Formula	Symmetry	Theory	Remark	top zone-centre optical mode [cm⁻¹]	measured
CaPb3	Pm-3m	DFT (PBEsol)	without LO-TO splitting	154	-
zinc-blende ZnSe	-	DFT (PBE)	without LO-TO splitting	195	highest zone-centre phonon 205 cm⁻¹ (zinc blende, powder, 300 K, Raman scattering)
rhombohedral BeK₄Sb₂	R3̄m	DFT (PBEsol)	without LO-TO splitting	712	-
trigonal InScN₂	P3m1	DFT (PBEsol)	without LO-TO splitting	560	-